{"compound": "orthorhombic NiTiSi", "method": "MACE-MPA-0 (machine-learned potential)", "atomic volume [Å³ per atom]": 13.3, "experiment": "volume = 13.19 Å³/atom (diffraction)"}
{"compound": "MoSe2", "system": "sheet", "method": "GFN1-xTB (tight binding)", "lowest q = 0 optical phonon frequency ν_opt (minus sign if imaginary) [cm⁻¹]": 140.3}
{"compound": "CdZn3Se4", "space_group": "Amm2", "method": "r²SCAN", "computed E_g [eV]": 1.36, "experiment": "CdZn3Se4 (alloy, F-43m): band gap = 2.46 eV (film, 15 K, photoluminescence)"}
{"compound": "In4Te2SeS", "system": "free-standing 2D crystal, uniaxial ε = -0.75% along the shortest lattice translation", "method": "MACE-MPA-0 (machine-learned potential)", "strain energy E_s [meV atom⁻¹]": 0.254, "2D uniaxial stress σ (positive in tension) [N/m]": -0.287}
{"compound": "2H-CuGaO2", "space_group": "P63/mmc", "system": "-1% biaxial strain in the (11-20) plane", "method": "WC", "computed E_g [eV]": 1.22, "experiment": "unstrained CuGaO2 (phase not stated): optical gap = 3.6 eV (direct absorption edge, at F and L points)"}
{"compound": "PbCu2GeSe4", "space_group": "#82", "system": "-3% equibiaxial strain in (001)", "method": "GGA-PBE", "a [Å]": 5.718, "c-axis length [Å]": 12.54, "ρ [g/cm³]": 5.855, "average nearest-neighbor distance [Å]": 2.513, "shortest Cu nearest-neighbour distance [Å]": 2.467, "maximum first-shell bond length around copper [Å]": 2.468}
{"compound": "rutile titanium dioxide", "system": "-2.4% uniaxial deformation along [001], cell otherwise fixed", "method": "GGA-PBE", "remark": "without LO-TO splitting", "ω_max(Γ) [cm⁻¹]": 793, "experiment": "unstrained TiO2 (rutile, P42/mnm): highest zone-centre phonon = 826 cm⁻¹ (Raman)"}
{"compound": "Ta2ZrC3", "space_group": "#11", "system": "uniaxial strain ε = -0.5% along [001]", "method": "r²SCAN", "a [Å]": 5.573, "unit-cell edge length b [Å]": 3.209, "c-axis length [Å]": 7.811, "ρ [g/cm³]": 11.63, "average nearest-neighbor distance [Å]": 2.242, "shortest Ta nearest-neighbour distance [Å]": 2.225}
{"compound": "NiFeB2", "space_group": "#26", "system": "+0.75% equibiaxial strain in (001)", "method": "GGA-PBEsol", "a [Å]": 3.061, "unit-cell edge length b [Å]": 3.931, "c-axis length [Å]": 5.140, "ρ [g/cm³]": 7.310, "average nearest-neighbor distance [Å]": 1.961, "shortest Ni nearest-neighbour distance [Å]": 2.083}
{"compound": "CrCdBO4", "space_group": "#37", "method": "PBE+U", "heat of formation [eV/atom]": -2.08}
{"compound": "VNbO4", "space_group": "Cmmm", "system": "at 8 GPa", "method": "r²SCAN", "density of states within about 0.2 eV of the Fermi energy [states/eV per atom]": 0.402, "spin polarization ratio near the Fermi energy [%]": 80.57, "largest local spin magnetic moment μ_spin [μB]": 1.566}
{"compound": "Al3GaN4", "space_group": "#8", "system": "+1% equibiaxial strain in (001)", "method": "HSE06@PBE", "computed E_g [eV]": 4.71, "experiment": "Al0.75Ga0.25N (alloy, wurtzite, P63mc): band gap = 5.25 eV (film, 300 K, deep-UV photoluminescence)"}
{"compound": "FeMnAs", "space_group": "#129", "system": "+3% uniaxial deformation along [110], cell otherwise fixed", "method": "GGA-PBE", "magnetic moment [μB/atom]": 0.00}
{"compound": "InTe", "space_group": "P63/mmc", "system": "-3.6% biaxial strain in the (0001) plane, other dimensions held", "method": "PBEsol+D3(BJ)", "remark": "doubtful: the gap is so narrow that the bands may be crossed or inverted", "computed smallest valence-to-conduction band gap at the same k-point [eV]": 0.965, "experiment": "InTe (P63/mmc): band gap = 1.8 eV (film, 2 layers, scanning tunnelling spectroscopy)"}
{"compound": "ScInNP", "space_group": "#156", "system": "+2.25% equibiaxial strain in (0001)", "method": "GGA-PBE", "lowest q = 0 optical phonon frequency ν_opt (minus sign if imaginary) [cm⁻¹]": 96.72, "average ε_∞": 8.973}
{"compound": "W2SSeTe2", "space_group": "P3m1", "system": "-3% biaxial strain in the (0001) plane", "method": "r²SCAN+D3(BJ)", "a [Å]": 3.277, "c-axis length [Å]": 13.64, "ρ [g/cm³]": 9.605, "average nearest-neighbor distance [Å]": 2.543, "shortest Te nearest-neighbour distance [Å]": 2.693, "maximum first-shell bond length around tellurium [Å]": 2.700}